Relaxed structures from a DFT study of Re on Si's site in SiO2 (P3221)

They can include metastable forms and reference structures, such as a clean host or a free molecule. Learned potentials proposed many of the starting structures, and made any amorphous part.

A periodic cell (O48ReSi23, charge -1, atomic moments summing to 1.9 μB), relaxed in r2SCAN with forces of up to 0.14 eV/Å left:
72
Lattice="-4.9196 -8.521 0 -9.8392 0 0 0 0 -10.8317" pbc="T T T"
Si -13.436 -6.267 -10.786
Si -6.097 -1.967 -10.779
O -9.515 -2.039 -10.468
O -6.989 -5.975 -10.282
O -11.948 -6.047 -10.212
O -4.612 -1.753 -10.186
O -9.404 -6.641 -9.7
O -2.16 -2.529 -9.7
O -4.588 -6.671 -9.582
O -7.095 -2.467 -9.617
Si -10.898 -6.595 -9.096
Si -8.615 -2.155 -9.122
Si -6.08 -6.455 -9.024
Si -3.608 -2.266 -9.029
O -11.224 -8.146 -8.758
O -6.62 -7.833 -8.385
O -4.128 -3.639 -8.365
O -8.813 -0.746 -8.399
O -9.091 -3.474 -8.298
O -10.844 -5.473 -7.915
O -6.11 -5.295 -7.894
O -3.513 -1.137 -7.883
Si -7.504 -8.52 -7.221
Si -10.004 -4.27 -7.235
Si -5.086 -4.247 -7.204
Re -7.417 -0.005 -7.227
O -8.434 -7.383 -6.561
O -11.029 -3.22 -6.549
O -5.925 -3.041 -6.529
O -13.733 -7.759 -6.076
O -4.183 -5.037 -6.129
O -9.051 -4.882 -6.072
O -1.702 -0.683 -6.054
O -6.314 -0.379 -5.687
Si -8.53 -6.256 -5.412
Si -11 -2.062 -5.417
Si -3.699 -6.364 -5.324
Si -5.981 -1.925 -5.343
O -9.507 -1.846 -4.859
O -12.017 -6.058 -4.829
O -7.081 -5.998 -4.74
O -4.488 -1.875 -4.738
O -9.534 -6.771 -4.257
O -7.029 -2.475 -4.228
O -2.07 -2.544 -4.162
O -4.595 -6.502 -3.979
Si -11.02 -6.556 -3.665
Si -8.518 -2.253 -3.654
Si -6.119 -6.44 -3.515
Si -3.542 -2.332 -3.538
O -6.594 -7.881 -2.959
O -9.057 -3.627 -3.001
O -11.552 -7.89 -2.942
O -4.133 -3.682 -2.89
O -10.934 -5.421 -2.517
O -8.52 -1.112 -2.504
O -3.523 -1.168 -2.415
O -6.156 -5.341 -2.327
Si -10.029 -4.261 -1.879
Si -7.581 0 -1.804
Si -2.601 -0.001 -1.803
Si -5.105 -4.261 -1.733
O -11.082 -3.181 -1.288
O -8.443 -7.354 -1.193
O -13.438 -7.407 -1.105
O -6.01 -3.099 -1.098
O -9.057 -4.842 -0.723
O -6.631 -0.632 -0.668
O -4.136 -4.894 -0.609
O -1.675 -0.643 -0.645
Si -8.462 -6.188 -0.072
Si -11.04 -2.087 -0.096

A periodic cell (O48ReSi23, charge -1, atomic moments summing to 1.8 μB), relaxed in r2SCAN:
72
Lattice="-4.9196 -8.521 0 -9.8392 0 0 0 0 -10.8317" pbc="T T T"
Si -13.423 -6.323 -10.781
Si -10.848 -1.978 -10.778
O -4.494 -1.886 -10.326
O -7.039 -6.015 -10.154
O -9.377 -1.745 -10.18
O -11.976 -6.039 -10.147
O -9.505 -6.859 -9.762
O -6.954 -2.669 -9.771
O -4.617 -6.81 -9.634
O -2.034 -2.439 -9.611
Si -3.543 -2.256 -9.069
Si -10.943 -6.64 -9.028
Si -6.051 -6.487 -8.966
Si -8.302 -2.172 -8.989
O -11.434 -8.052 -8.486
O -4.037 -3.622 -8.364
O -6.638 -7.816 -8.278
O -8.943 -3.533 -8.316
O -3.603 -1.076 -7.97
O -10.737 -5.453 -7.935
O -5.929 -5.337 -7.84
Re -8.028 -0.275 -7.376
Si -9.92 -4.247 -7.251
O -9.624 -0.909 -7.307
Si -7.628 -8.503 -7.203
Si -5.025 -4.162 -7.199
O -13.218 -6.905 -6.816
O -5.985 -2.993 -6.653
O -8.578 -7.363 -6.572
O -10.964 -3.195 -6.59
O -9.021 -4.838 -6.028
O -1.924 -0.688 -5.978
O -6.631 -0.541 -5.997
O -4.184 -4.654 -5.904
Si -3.565 -6.089 -5.463
Si -1.214 -2.047 -5.454
Si -8.567 -6.249 -5.403
Si -6.105 -1.943 -5.422
O -7.08 -6.104 -4.792
O -12.007 -5.878 -4.683
O -9.627 -1.78 -4.736
O -4.674 -1.771 -4.682
O -4.585 -6.805 -4.405
O -7.137 -2.557 -4.326
O -2.179 -2.604 -4.277
O -9.554 -6.709 -4.21
Si -6.015 -6.608 -3.689
Si -11.016 -6.482 -3.57
Si -8.567 -2.295 -3.636
Si -3.604 -2.316 -3.602
O -6.489 -8.001 -3.024
O -11.542 -7.886 -2.975
O -9.061 -3.681 -2.972
O -4.066 -3.721 -2.961
O -5.925 -5.512 -2.503
O -8.443 -1.181 -2.467
O -3.452 -1.204 -2.429
O -10.925 -5.425 -2.348
Si -5.024 -4.357 -1.836
Si -9.953 -4.279 -1.765
Si -7.502 -0.051 -1.806
Si -2.498 -0.051 -1.824
O -5.973 -3.191 -1.27
O -8.317 -7.38 -1.214
O -13.352 -7.465 -1.095
O -10.84 -3.116 -1.099
O -6.513 -0.7 -0.706
O -4.135 -4.964 -0.632
O -8.978 -4.906 -0.647
O -1.559 -0.621 -0.638
Si -5.986 -2.093 -0.081
Si -8.467 -6.298 -0.017

A periodic cell (O48ReSi23, charge -1), relaxed in HSE06 with forces of up to 0.39 eV/Å left:
72
Lattice="-4.9196 -8.521 0 -9.8392 0 0 0 0 -10.8317" pbc="T T T"
Si -13.431 -6.276 -10.821
Si -10.896 -2.019 -10.825
Si -6.107 -2.031 -10.738
O -6.961 -5.986 -10.259
O -9.422 -1.835 -10.255
O -11.963 -5.953 -10.234
O -4.6 -1.823 -10.187
O -9.432 -6.6 -9.714
O -2.102 -2.47 -9.673
O -4.556 -6.775 -9.624
O -7.084 -2.465 -9.551
Si -10.905 -6.434 -9.112
Si -6.036 -6.499 -9.03
Si -3.566 -2.268 -9.036
Si -8.555 -2.028 -8.841
O -11.327 -7.922 -8.639
O -6.67 -7.826 -8.395
O -4.028 -3.656 -8.362
O -8.991 -3.507 -8.242
O -10.866 -5.362 -7.913
O -5.967 -5.359 -7.901
O -3.54 -1.124 -7.899
O -9.353 -0.928 -7.878
Re -7.597 -0.219 -7.495
Si -7.542 -8.507 -7.225
Si -4.973 -4.293 -7.216
Si -9.967 -4.216 -7.198
O -8.491 -7.375 -6.578
O -10.984 -3.164 -6.518
O -5.867 -3.151 -6.531
O -13.715 -7.653 -6.356
O -4.058 -5.005 -6.106
O -9.082 -4.891 -6.022
O -6.515 -0.607 -5.987
O -1.781 -0.64 -6.019
Si -13.497 -6.413 -5.398
Si -8.542 -6.272 -5.407
Si -6.026 -2.017 -5.4
Si -1.188 -2.001 -5.405
O -11.994 -6.176 -4.826
O -7.075 -6.043 -4.776
O -9.566 -1.734 -4.784
O -4.605 -1.768 -4.684
O -7.093 -2.534 -4.299
O -9.515 -6.782 -4.226
O -2.151 -2.52 -4.204
O -4.594 -6.613 -4.088
Si -8.536 -2.241 -3.655
Si -10.994 -6.556 -3.629
Si -6.098 -6.486 -3.57
Si -3.6 -2.285 -3.545
O -6.579 -7.899 -2.963
O -9.082 -3.616 -3.032
O -11.458 -7.908 -2.896
O -4.172 -3.645 -2.901
O -10.936 -5.382 -2.513
O -8.429 -1.137 -2.483
O -6.12 -5.367 -2.403
O -3.495 -1.171 -2.385
Si -9.98 -4.259 -1.863
Si -5.129 -4.27 -1.76
Si -7.498 -0.031 -1.776
Si -2.545 -0.026 -1.782
O -10.906 -3.155 -1.153
O -13.359 -7.421 -1.119
O -8.395 -7.41 -1.133
O -6.049 -3.15 -1.077
O -8.962 -4.884 -0.783
O -1.575 -0.637 -0.654
O -4.175 -4.932 -0.642
O -6.583 -0.662 -0.618
Si -8.422 -6.209 -0.063

A periodic cell (O48ReSi23, charge -3, net moment 2 μB), relaxed in HSE06 with forces of up to 0.23 eV/Å left:
72
Lattice="-4.9196 -8.521 0 -9.8392 0 0 0 0 -10.8317" pbc="T T T"
Si -13.407 -6.278 -10.823
Si -8.517 -6.348 -10.778
Si -10.821 -2.057 -10.795
O -11.99 -5.958 -10.157
O -9.375 -1.892 -10.184
O -4.529 -1.893 -10.249
O -7.091 -6.025 -10.107
O -6.997 -2.779 -9.827
O -9.572 -6.829 -9.687
O -4.643 -6.734 -9.715
O -2.062 -2.476 -9.665
Si -11.045 -6.646 -8.985
Si -6.036 -6.455 -8.962
Si -3.525 -2.249 -9.044
Si -8.306 -2.304 -8.885
O -11.608 -8.035 -8.557
O -9.021 -3.758 -8.439
O -6.576 -7.796 -8.274
O -3.972 -3.606 -8.307
O -3.543 -1.023 -8.012
O -5.89 -5.298 -7.86
O -10.866 -5.504 -7.842
Re -8.148 -0.463 -7.441
Si -9.991 -4.274 -7.266
Si -7.618 -8.432 -7.211
Si -4.966 -4.171 -7.157
O -13.44 -7.031 -6.755
O -9.803 -1.037 -6.817
O -8.581 -7.245 -6.695
O -10.976 -3.183 -6.631
O -5.923 -3.024 -6.619
O -6.617 -0.534 -6.068
O -9.076 -4.813 -6.014
O -4.15 -4.692 -5.875
O -2.093 -0.557 -5.892
Si -10.848 -1.818 -5.679
Si -3.605 -6.177 -5.467
Si -6.117 -1.899 -5.468
Si -8.582 -6.225 -5.449
O -7.105 -6.083 -4.81
O -12.018 -5.997 -4.713
O -4.694 -1.735 -4.688
O -2.119 -2.503 -4.489
O -9.673 -1.736 -4.519
O -7.134 -2.54 -4.353
O -9.541 -6.763 -4.267
O -4.599 -6.754 -4.295
Si -3.49 -2.26 -3.752
Si -6.043 -6.506 -3.67
Si -10.997 -6.532 -3.618
Si -8.524 -2.287 -3.597
O -3.948 -3.651 -3.022
O -11.463 -7.907 -2.92
O -6.505 -7.838 -2.906
O -8.949 -3.697 -2.916
O -5.952 -5.323 -2.576
O -3.368 -1.178 -2.52
O -10.883 -5.425 -2.446
O -8.338 -1.216 -2.389
Si -4.945 -4.249 -1.924
Si -9.92 -4.315 -1.796
Si -7.437 -0.057 -1.757
Si -2.478 -0.064 -1.796
O -5.862 -3.091 -1.308
O -13.3 -7.452 -1.097
O -8.353 -7.507 -1.069
O -10.849 -3.192 -1.125
O -8.999 -5.006 -0.679
O -4.093 -4.948 -0.741
O -1.504 -0.692 -0.673
O -6.479 -0.676 -0.625
Si -6.004 -2.104 -0.034

A periodic cell (O48ReSi23, net moment 3 μB), relaxed in HSE06:
72
Lattice="-4.9196 -8.521 0 -9.8392 0 0 0 0 -10.8317" pbc="T T T"
O -9.517 -2.029 -10.429
O -11.957 -5.94 -10.282
O -7.034 -5.976 -10.168
O -4.643 -1.718 -10.174
O -9.486 -6.758 -9.723
O -7.066 -2.611 -9.717
O -2.177 -2.518 -9.717
O -4.56 -6.638 -9.591
Si -10.975 -6.568 -9.165
Si -8.577 -2.434 -9.192
Si -6.036 -6.417 -8.976
Si -3.61 -2.221 -9.044
O -11.555 -8.037 -8.793
O -9.094 -3.781 -8.466
O -6.513 -7.808 -8.326
O -4.13 -3.567 -8.334
O -8.665 -1.206 -8.164
O -10.926 -5.578 -7.876
O -3.478 -1.076 -7.926
O -6.017 -5.279 -7.825
Si -10.006 -4.383 -7.274
Si -7.441 -8.519 -7.221
Si -5.088 -4.135 -7.169
Re -7.565 -0.007 -7.221
O -10.932 -3.234 -6.622
O -6.005 -2.937 -6.567
O -8.4 -7.442 -6.518
O -13.577 -7.31 -6.293
O -9.053 -4.952 -6.104
O -1.596 -0.709 -6.112
O -4.182 -4.742 -5.975
O -6.636 -0.483 -5.642
Si -10.954 -2.101 -5.467
Si -8.532 -6.299 -5.398
Si -3.658 -6.09 -5.256
Si -6.054 -1.952 -5.274
O -9.478 -1.882 -4.853
O -7.099 -6.005 -4.724
O -11.988 -5.912 -4.727
O -4.565 -1.765 -4.716
O -9.564 -6.805 -4.269
O -2.112 -2.546 -4.277
O -7.037 -2.582 -4.158
O -4.599 -6.506 -4.023
Si -11.006 -6.54 -3.606
Si -8.528 -2.294 -3.61
Si -3.546 -2.293 -3.589
Si -6.117 -6.433 -3.521
O -11.58 -7.892 -2.957
O -6.546 -7.874 -2.952
O -4.11 -3.67 -2.97
O -9.077 -3.65 -2.951
O -8.523 -1.121 -2.5
O -10.877 -5.483 -2.407
O -6.141 -5.315 -2.36
O -3.46 -1.164 -2.441
Si -10.006 -4.289 -1.803
Si -5.082 -4.231 -1.808
Si -7.596 0.001 -1.805
Si -2.552 0 -1.804
O -11.068 -3.205 -1.256
O -8.384 -7.359 -1.169
O -5.954 -3.035 -1.207
O -13.442 -7.397 -1.112
O -4.158 -4.869 -0.657
O -6.664 -0.63 -0.651
O -1.628 -0.646 -0.654
O -9.037 -4.853 -0.639
Si -11.038 -2.091 -0.092
Si -8.47 -6.229 -0.02
Si -3.609 -6.226 0
Si -6.085 -1.981 -0.005

A periodic cell (O48ReSi23, charge +3), relaxed in DD-RSH-CAM with forces of up to 0.67 eV/Å left:
72
Lattice="-4.9196 -8.521 0 -9.8392 0 0 0 0 -10.8317" pbc="T T T"
O -12.072 -6.026 -10.185
O -7.074 -6.033 -10.171
O -9.615 -1.865 -10.215
O -4.687 -1.707 -10.124
O -4.614 -6.79 -9.655
O -9.542 -6.67 -9.749
O -7.097 -2.477 -9.72
O -2.229 -2.489 -9.724
Si -10.927 -6.273 -9.171
Si -8.577 -2.474 -9.239
Si -6.069 -6.517 -9.035
Si -3.632 -2.203 -9.036
O -11.462 -7.774 -8.361
O -4.146 -3.552 -8.358
O -6.554 -7.855 -8.329
O -9.011 -3.653 -8.321
O -8.501 -1.148 -7.994
O -5.938 -5.386 -7.91
O -10.912 -5.335 -7.916
O -3.516 -1.086 -7.905
Si -5.046 -4.253 -7.273
Si -9.965 -4.267 -7.171
Re -7.536 -0.008 -7.219
Si -2.573 0.001 -7.222
O -8.433 -7.431 -6.539
O -5.993 -3.185 -6.527
O -10.856 -3.133 -6.536
O -13.418 -7.377 -6.447
O -9.067 -4.968 -6.084
O -4.093 -4.871 -6.125
O -6.539 -0.743 -6.077
O -1.637 -0.666 -6.113
Si -8.551 -6.317 -5.407
Si -10.989 -2.004 -5.409
Si -6.008 -2.247 -5.271
Si -3.658 -6.05 -5.206
O -9.535 -1.731 -4.787
O -12.017 -6.045 -4.726
O -7.149 -6.031 -4.718
O -4.623 -1.852 -4.692
O -9.607 -6.814 -4.319
O -7.153 -2.495 -4.257
O -2.155 -2.49 -4.274
O -4.695 -6.656 -4.227
Si -10.976 -6.541 -3.572
Si -6.154 -6.466 -3.558
Si -3.554 -2.277 -3.552
Si -8.596 -2.23 -3.588
O -11.547 -7.885 -2.955
O -9.113 -3.583 -2.96
O -6.579 -7.848 -2.919
O -4.082 -3.646 -2.924
O -10.857 -5.428 -2.455
O -6.028 -5.314 -2.474
O -8.456 -1.113 -2.475
O -3.493 -1.125 -2.468
Si -9.976 -4.27 -1.813
Si -5.056 -4.25 -1.798
Si -7.538 0.001 -1.806
Si -2.579 0 -1.805
O -5.936 -3.09 -1.158
O -13.374 -7.405 -1.137
O -8.414 -7.395 -1.145
O -10.948 -3.205 -1.138
O -9.006 -4.876 -0.685
O -1.662 -0.672 -0.689
O -6.629 -0.635 -0.655
O -4.195 -4.937 -0.648
Si -8.475 -6.245 -0.059
Si -1.235 -2.054 -0.052
Si -3.676 -6.29 -0.022
Si -6.056 -1.979 -0.04

A periodic cell (O48ReSi23, charge +2, net moment 1 μB), relaxed in DD-RSH-CAM with forces of up to 0.59 eV/Å left:
72
Lattice="-4.9196 -8.521 0 -9.8392 0 0 0 0 -10.8317" pbc="T T T"
O -9.61 -1.916 -10.274
O -12.052 -6.052 -10.165
O -7.066 -6.034 -10.191
O -4.689 -1.711 -10.108
O -9.522 -6.66 -9.744
O -7.109 -2.464 -9.693
O -2.233 -2.503 -9.739
O -4.615 -6.77 -9.642
Si -8.592 -2.374 -9.186
Si -10.924 -6.363 -9.128
Si -6.073 -6.499 -9.036
Si -3.626 -2.212 -9.031
O -11.357 -7.843 -8.404
O -6.552 -7.837 -8.324
O -9.026 -3.583 -8.289
O -4.133 -3.558 -8.343
O -8.57 -1.017 -8.145
O -10.89 -5.355 -7.916
O -5.971 -5.351 -7.928
O -3.488 -1.091 -7.908
Si -5.048 -4.255 -7.258
Si -9.966 -4.267 -7.179
Re -7.504 -0.001 -7.218
Si -2.558 -0.001 -7.218
O -8.408 -7.432 -6.528
O -10.887 -3.17 -6.51
O -5.971 -3.165 -6.524
O -13.49 -7.506 -6.294
O -9.055 -4.966 -6.093
O -4.113 -4.941 -6.146
O -1.634 -0.686 -6.111
O -6.441 -0.681 -6.025
Si -8.547 -6.312 -5.404
Si -10.991 -2.024 -5.401
Si -3.675 -6.151 -5.252
Si -6.004 -2.162 -5.306
O -9.534 -1.755 -4.793
O -12.031 -6.06 -4.745
O -7.154 -6.023 -4.696
O -4.602 -1.867 -4.691
O -9.611 -6.813 -4.328
O -7.133 -2.477 -4.27
O -4.692 -6.611 -4.164
O -2.145 -2.491 -4.247
Si -10.992 -6.539 -3.6
Si -8.572 -2.229 -3.604
Si -6.154 -6.444 -3.533
Si -3.557 -2.284 -3.543
O -9.091 -3.578 -2.961
O -11.543 -7.875 -2.942
O -6.581 -7.833 -2.903
O -4.082 -3.636 -2.885
O -10.858 -5.417 -2.493
O -8.453 -1.104 -2.492
O -3.498 -1.117 -2.472
O -6.052 -5.301 -2.434
Si -9.975 -4.272 -1.834
Si -5.053 -4.252 -1.77
Si -7.535 -0.002 -1.802
Si -2.582 -0.001 -1.802
O -10.973 -3.221 -1.172
O -13.372 -7.42 -1.113
O -8.42 -7.407 -1.134
O -5.934 -3.106 -1.112
O -9.007 -4.889 -0.717
O -1.665 -0.691 -0.697
O -6.623 -0.65 -0.663
O -4.172 -4.949 -0.642
Si -8.479 -6.242 -0.06
Si -1.235 -2.08 -0.071
Si -3.653 -6.297 0.001
Si -6.07 -1.984 -0.006

A periodic cell (O48ReSi23, charge +1, net moment 2 μB), relaxed in DD-RSH-CAM with forces of up to 0.20 eV/Å left:
72
Lattice="-4.9196 -8.521 0 -9.8392 0 0 0 0 -10.8317" pbc="T T T"
Si -3.634 -6.265 -10.828
Si -6.086 -1.978 -10.817
O -12.032 -5.97 -10.201
O -7.073 -6.021 -10.162
O -9.591 -1.896 -10.221
O -4.689 -1.711 -10.113
O -9.54 -6.658 -9.746
O -7.118 -2.452 -9.678
O -2.232 -2.491 -9.749
O -4.611 -6.731 -9.649
Si -10.962 -6.409 -9.126
Si -8.589 -2.366 -9.101
Si -6.055 -6.463 -9.014
Si -3.622 -2.198 -9.035
O -11.444 -7.849 -8.525
O -9.043 -3.699 -8.381
O -6.536 -7.802 -8.304
O -4.122 -3.532 -8.326
O -10.912 -5.403 -7.898
O -5.95 -5.311 -7.912
O -8.631 -1.215 -7.937
O -3.462 -1.065 -7.929
Re -12.462 -8.506 -7.2
Si -7.451 -8.517 -7.212
Si -9.959 -4.31 -7.218
Si -5.049 -4.2 -7.226
O -8.387 -7.45 -6.497
O -13.6 -7.327 -6.466
O -10.845 -3.184 -6.536
O -5.988 -3.103 -6.536
O -9.038 -4.979 -6.115
O -4.133 -4.826 -6.07
O -1.619 -0.707 -6.116
O -6.473 -0.646 -5.917
Si -8.541 -6.31 -5.399
Si -10.959 -2.047 -5.421
Si -3.685 -6.148 -5.33
Si -6.02 -2.095 -5.309
O -12.04 -6.078 -4.784
O -9.519 -1.77 -4.78
O -7.149 -6.018 -4.69
O -4.596 -1.862 -4.689
O -9.607 -6.784 -4.314
O -2.132 -2.513 -4.277
O -4.67 -6.585 -4.182
O -7.098 -2.514 -4.235
Si -11.011 -6.513 -3.625
Si -3.539 -2.278 -3.566
Si -8.538 -2.229 -3.602
Si -6.123 -6.425 -3.545
O -11.529 -7.836 -2.916
O -6.544 -7.808 -2.892
O -9.068 -3.566 -2.942
O -4.067 -3.609 -2.869
O -10.884 -5.365 -2.536
O -8.435 -1.084 -2.502
O -3.438 -1.109 -2.494
O -6.044 -5.278 -2.446
Si -12.447 -8.504 -1.796
Si -7.459 -8.517 -1.799
Si -9.97 -4.269 -1.838
Si -5.054 -4.228 -1.773
O -10.937 -3.206 -1.152
O -13.366 -7.407 -1.098
O -8.385 -7.424 -1.108
O -5.943 -3.095 -1.102
O -9.005 -4.924 -0.746
O -4.177 -4.931 -0.651
O -1.62 -0.685 -0.696
O -6.616 -0.645 -0.668
Si -8.481 -6.251 -0.039
Si -1.194 -2.068 -0.046

A periodic cell (O48ReSi23, net moment 1 μB), relaxed in DD-RSH-CAM with forces of up to 0.12 eV/Å left:
72
Lattice="-4.9196 -8.521 0 -9.8392 0 0 0 0 -10.8317" pbc="T T T"
Si -13.458 -6.297 -10.807
Si -6.11 -1.988 -10.78
O -9.598 -2.006 -10.342
O -12.019 -6.03 -10.177
O -7.047 -6.012 -10.225
O -4.694 -1.729 -10.108
O -9.493 -6.614 -9.763
O -2.247 -2.515 -9.77
O -4.624 -6.725 -9.645
O -7.15 -2.405 -9.641
Si -10.92 -6.465 -9.11
Si -8.64 -2.217 -9.099
Si -6.073 -6.46 -9.037
Si -3.628 -2.219 -9.033
O -11.266 -7.925 -8.548
O -6.58 -7.793 -8.334
O -4.121 -3.553 -8.321
O -9.047 -3.518 -8.274
O -8.779 -0.887 -8.226
O -6.006 -5.289 -7.956
O -10.858 -5.375 -7.949
O -3.455 -1.085 -7.934
Si -7.459 -8.52 -7.222
Si -9.967 -4.272 -7.214
Si -5.048 -4.247 -7.227
Re -7.474 -0.004 -7.223
O -8.375 -7.434 -6.511
O -10.924 -3.227 -6.49
O -5.936 -3.143 -6.494
O -13.695 -7.634 -6.224
O -4.133 -5.006 -6.165
O -9.045 -4.968 -6.118
O -1.663 -0.725 -6.107
O -6.349 -0.595 -5.893
Si -8.549 -6.303 -5.409
Si -10.993 -2.058 -5.407
Si -3.721 -6.308 -5.346
Si -6 -2.054 -5.331
O -12.071 -6.117 -4.802
O -9.544 -1.795 -4.797
O -7.167 -6.009 -4.673
O -4.574 -1.904 -4.676
O -9.614 -6.794 -4.334
O -7.1 -2.49 -4.266
O -2.128 -2.509 -4.22
O -4.678 -6.523 -4.103
Si -11.03 -6.533 -3.663
Si -8.538 -2.223 -3.636
Si -6.144 -6.412 -3.521
Si -3.551 -2.296 -3.535
O -9.068 -3.556 -2.962
O -11.524 -7.841 -2.909
O -6.564 -7.813 -2.897
O -4.093 -3.609 -2.819
O -10.885 -5.373 -2.586
O -8.447 -1.078 -2.531
O -3.474 -1.107 -2.481
O -6.088 -5.285 -2.396
Si -9.991 -4.268 -1.882
Si -7.528 0 -1.805
Si -2.559 0 -1.804
Si -5.07 -4.252 -1.731
O -11.01 -3.234 -1.219
O -13.365 -7.441 -1.08
O -8.396 -7.414 -1.129
O -5.963 -3.147 -1.027
O -9.016 -4.913 -0.792
O -6.607 -0.681 -0.7
O -1.646 -0.707 -0.709
O -4.15 -4.965 -0.648
Si -8.471 -6.224 -0.076
Si -1.225 -2.111 -0.091

A periodic cell (O48ReSi23, charge -1, net moment 2 μB), relaxed in DD-RSH-CAM with forces of up to 0.17 eV/Å left:
72
Lattice="-4.9196 -8.521 0 -9.8392 0 0 0 0 -10.8317" pbc="T T T"
Si -13.451 -6.336 -10.749
Si -6.157 -1.976 -10.728
O -9.629 -1.934 -10.342
O -7.069 -6.07 -10.231
O -12.032 -6.126 -10.078
O -4.724 -1.745 -10.083
O -9.512 -6.628 -9.761
O -2.276 -2.53 -9.81
O -4.66 -6.798 -9.651
O -7.222 -2.351 -9.612
Si -10.918 -6.607 -9.017
Si -6.093 -6.507 -9.037
Si -3.64 -2.238 -9.032
Si -8.712 -2.128 -9.048
O -11.144 -8.062 -8.469
O -6.591 -7.83 -8.319
O -4.101 -3.585 -8.321
O -9.13 -3.496 -8.319
O -8.911 -0.845 -8.167
O -6.014 -5.307 -7.989
O -10.832 -5.447 -7.906
O -3.443 -1.11 -7.936
Si -9.978 -4.288 -7.231
Si -5.061 -4.27 -7.241
Si -2.55 -0.025 -7.201
Re -7.513 -0.021 -7.101
O -8.318 -7.405 -6.5
O -10.952 -3.271 -6.476
O -5.952 -3.154 -6.542
O -4.173 -5.047 -6.173
O -13.845 -7.699 -6.119
O -9 -4.932 -6.141
O -1.737 -0.782 -6.059
O -5.99 -0.514 -6.035
Si -8.529 -6.268 -5.418
Si -11.03 -2.111 -5.387
Si -5.95 -1.98 -5.446
Si -3.772 -6.347 -5.335
O -12.111 -6.132 -4.801
O -9.598 -1.816 -4.776
O -4.553 -2.095 -4.705
O -7.171 -5.952 -4.636
O -9.614 -6.758 -4.366
O -7.103 -2.328 -4.381
O -2.124 -2.59 -4.173
O -4.681 -6.443 -4.03
Si -11.029 -6.502 -3.692
Si -8.512 -2.172 -3.675
Si -6.155 -6.37 -3.482
Si -3.561 -2.356 -3.522
O -11.482 -7.793 -2.882
O -6.591 -7.784 -2.897
O -8.96 -3.516 -2.941
O -10.843 -5.308 -2.654
O -4.076 -3.611 -2.691
O -3.506 -1.086 -2.557
O -8.433 -1.022 -2.571
O -6.106 -5.275 -2.323
Si -9.935 -4.24 -1.908
Si -12.427 -8.495 -1.81
Si -7.524 -8.519 -1.837
Si -5.078 -4.263 -1.634
O -10.962 -3.22 -1.238
O -13.348 -7.422 -1.082
O -8.446 -7.428 -1.145
O -5.995 -3.167 -0.947
O -9.006 -4.929 -0.808
O -6.604 -0.687 -0.714
O -1.702 -0.723 -0.749
O -4.157 -4.983 -0.556
Si -8.503 -6.248 -0.072
Si -1.235 -2.101 -0.106

A periodic cell (O48ReSi23, charge -4, net moment 3 μB), relaxed in DD-RSH-CAM with forces of up to 0.11 eV/Å left:
72
Lattice="-4.9196 -8.521 0 -9.8392 0 0 0 0 -10.8317" pbc="T T T"
Si -1.178 -2.032 -10.776
Si -8.594 -6.401 -10.549
Si -6.227 -1.506 -10.422
O -5.098 -6.658 -10.267
O -12.295 -6.219 -9.988
O -9.665 -1.725 -10.037
O -4.666 -1.55 -9.958
O -9.83 -6.957 -9.748
O -7.323 -6.163 -9.692
O -7.278 -2.496 -9.676
O -2.286 -2.446 -9.714
O -6.624 -0.155 -9.421
Si -11.314 -7.077 -8.974
Si -3.676 -2.231 -8.955
Si -8.659 -2.316 -8.902
Si -5.885 -6.688 -8.822
O -9.243 -3.78 -8.52
O -6.738 -8.051 -8.395
O -4.192 -3.629 -8.415
O -4.524 -7.203 -8.017
O -10.855 -5.762 -7.905
O -6.044 -5.338 -7.853
O -3.473 -1.311 -7.658
O -8.648 -1.433 -7.628
Si -9.982 -4.582 -7.36
Si -5.061 -4.276 -7.228
Re -12.898 -8.062 -7.133
Si -2.462 -0.19 -7.142
O -10.865 -3.517 -6.51
O -5.899 -3.109 -6.52
O -8.873 -5.125 -6.312
O -8.144 -7.64 -6.238
O -1.421 -0.927 -6.18
O -4.058 -4.86 -6.134
O -6.584 -0.569 -6.072
Si -13.307 -6.242 -5.504
Si -10.954 -2.317 -5.477
Si -6.095 -1.91 -5.472
Si -8.396 -6.322 -5.394
O -9.608 -2.167 -4.657
O -4.683 -1.695 -4.722
O -7.076 -5.912 -4.595
O -11.996 -5.75 -4.638
O -2.272 -2.567 -4.404
O -9.532 -6.634 -4.324
O -4.57 -6.523 -4.289
O -7.075 -2.496 -4.31
Si -10.939 -6.354 -3.634
Si -8.459 -2.285 -3.574
Si -3.58 -2.047 -3.649
Si -5.916 -6.204 -3.516
O -11.455 -7.726 -3.028
O -3.243 -0.729 -2.814
O -6.332 -7.496 -2.672
O -4.048 -3.17 -2.658
O -8.445 -0.944 -2.716
O -8.797 -3.526 -2.624
O -10.689 -5.3 -2.464
O -5.827 -4.975 -2.509
Si -12.406 -8.428 -1.953
Si -7.345 -8.347 -1.786
Si -9.8 -4.282 -1.624
Si -4.979 -3.935 -1.587
O -13.311 -7.314 -1.287
O -8.318 -7.419 -0.968
O -10.799 -3.217 -0.992
O -6.578 -0.69 -0.956
O -3.924 -4.817 -0.753
O -1.623 -0.765 -0.79
O -5.833 -2.962 -0.737
O -9.004 -5.036 -0.5
Si -3.725 -6.263 -0.09
